formula, space group, case, method, remark, result, measured
hexagonal B2C2ReW2, P63mc, -, DFT (r2SCAN), -, magnetization M 0.0 μB/atom, -
AlCTi2 MAX phase, -, -, DFT (PBEsol), -, electrical resistivity at 300 K 11 micro-ohm cm, resistivity = 36 μΩ cm (295 K)
orthorhombic B2GdRe, Pnma, -, r²SCAN+rVV10, -, E_form -0.5 eV per atom, -
CoSnTa2O8, Immm, -, "HSE06, on the structure from r²SCAN+U", -, high-frequency dielectric constant ε∞ 4.47, -
monoclinic Se3Ti, P21/m, -, r²SCAN+rVV10, -, B0 39 GPa, -
cubic Al4CoO8Zn, F-43m, -, r²SCAN+U, -, E_form -2.9 eV per atom, -
orthorhombic Pd2V, Immm, "j: 0.8, double counting: fixed, bands: r2scan, kelvin: 600", r²SCAN+DMFT at 600 K with J = 0.8 eV and a fixed double counting, with mostly assumed scattering, DMFT power factor in the paramagnetic state at 600 K 0.0 μW/(cm K²); paramagnetic DMFT electronic thermal conductivity at 600 K 26.6 W/m-K, -
orthorhombic InO4W, Pnma, -, DFT (r2SCAN), -, volumetric mass density 6.00 g/cm^3; E_compound − E_competing phases 47 meV per atom; atomisation energy per atom 5.66 eV per atom, -
trigonal Mo2Ta, P-3m1, spin-orbit: if heavy, "the Boltzmann equation for a metal (r²SCAN, scaled by Ziman's formula, with PBEsol's spin-orbit correction)", -, "phonon-limited resistivity at 77 K from the Ziman formula (r2SCAN, including any spin-orbit correction) 0.60 micro-ohm cm", -
cubic N4ScZr3, Pm-3m, spin-orbit: if heavy, DFT (r2SCAN), -, "r2SCAN square-wire resistivity ρ (w = 8 nm, T = 300 K, any SOC correction included) 20.2 micro-ohm cm", -
monoclinic ordered CuGa0.6Al0.4Se1.8S0.2, C2, -, DFT (r2SCAN), -, magnetization M 0.0 μB/atom, -
hexagonal Ge4N9W3, P-6m2, -, "r²SCAN, from the optical spectrum", -, conduction-electron plasma energy 2.26 eV, -